DFT results

Cd3Fe2As3P7 (R3m) by PBE → largest local magnetic moment (spin contribution) 2.670 μB
As₄O₃S₃ (C2) by MACE-MPA-0+D3(BJ) (machine-learned potential) → cell volume per atom 20.6 Å3/atom
Ta₅NbN₆ (R3) by MACE-MPA-0 (machine-learned potential) (remark: doubtful: it relaxed to a cell whose proportions differ from the given one's by over 8%) → lowest ω_opt(Γ) (< 0 if imaginary) -72.56 cm-1
RuNiSi₂ (P2₁), (100)-plane biaxial strain: +0.8% by LDA → lattice parameter along the a axis 4.503 Å, unit cell dimension b 4.616 Å, lattice parameter c 4.575 Å, calculated density 7.541 g/cm³, nearest-neighbor distance averaged over all atoms 2.359 Å, minimum first-shell coordination distance d_min of Si 2.347 Å
WSTe (R3m), +2.25% [0001]/[1-100] shear strain by PBE+D3(BJ) (remark: without LO-TO splitting) → highest-frequency Γ mode without LO–TO splitting 396 cm-1
silicon(IV) oxide (I-4m2), (100)-plane biaxial strain: -1.5% by Vashishta (force field) → cell volume per atom 20.2 Å3/atom; vs experiment: unstrained SiO2 (P3221): volume = 13.03 Å³/atom (diffraction)
Ru₂PtAg (P3m1) by PBEsol → N(E) within ~0.4 eV of E_F 0.683 states/eV per atom
Mo2SSe3 (P3m1), +1% biaxial strain in the (0001) plane by LDA → electron effective mass 0.68 m_0
PtPd3Ni2Si3 (Amm2) by PBEsol → distance from nickel to the furthest atom in its first coordination sphere 2.346 Å
HfSnTe₄ (P-3m1) by PBE+D3(BJ) → N(E) within ~0.2 eV of E_F 0.345 states/eV per atom, Hill shear modulus 14.43 GPa, isotropic Young's modulus in the Voigt–Reuss–Hill (VRH) scheme 37.47 GPa, elastic tensor component C11 71.53 GPa, elastic tensor component C12 22.11 GPa, elastic tensor component C13 16.49 GPa
SrMgI₄ (R-3m) by r2SCAN → theoretical direct gap E_g,dir 2.631 eV
TiGe (Fm-3m), with the lattice vectors of ZrGe by PBEsol → theoretical band gap E_g 0.00 eV
TaNbAsP (Cm), (010)-plane biaxial strain: -2.25% by PBE → cell volume per atom 16.4 Å3/atom
Zr₂Si₃C₅ (R3m) by PBE → calculated density 4.230 g/cm³, nearest-neighbor distance averaged over all atoms 1.970 Å, lattice parameter along the a axis 3.282 Å, lattice parameter c 41.24 Å, mean distance between the zirconium site and the 4 closest atoms 2.140 Å
Cd₂ZnTe₃ (Imm2) by PW91 → reciprocal of the direction-averaged inverse hole effective mass 0.174 m_0
Fe₃CoNi₈ (P2/m) by PBE → cell volume per atom 11.1 Å3/atom